compound & symmetry & system & theory & remark & result & observed \\
\hline
ScNiSi & #74 & - & HSE & - & volume 14.0 Å³/atom & ScNiSi (Pnma): volume = 14.81 Å³/atom (diffraction) \\
Mg$_{25}$Sn$_2$Te$_{27}$ & #8 & close dopant pair & PBEsol0 & - & calculated widest gap near the Fermi level 2.426 eV; calculated gap between filled and empty levels 2.426 eV & - \\
Pd$_3$CuZn & #63 & - & HISS & doubtful & density of states within about 0.2 eV of the Fermi level 0.240 states/eV per atom & - \\
Mg2TiSiN4 & Pmn21 & - & r²SCAN & - & electron effective mass 1.50 m_e & - \\
SrYPt$_2$P$_2$ & #164 & (11-20) facet, film thickness 6.1 Å & HISS & - & calculated band gap 0.00 eV & - \\
PtAu5Zn2 & R3m & middle pair & r²SCAN & - & lattice constant a 5.808 Å; lattice constant c 26.92 Å; shortest distance between the two Pt atoms 4.188 Å & - \\
magnesium tin nitride & - & slab model of the (100) surface, t$_{film}$ ≈ 9 Å, surface ∥ parent {10-10}_hex, Pb replacing the outermost Sn & HSE12 & - & calculated smallest direct gap 0.889 eV & - \\
CrAl$_4$ & - & slab model of the (101) surface, film thickness ca. 12 Å, Miller indices {215} in the underlying tetragonal lattice, Au substitution at the outermost Al positions & r²SCAN & - & magnetic moment 0.63 μB/atom & - \\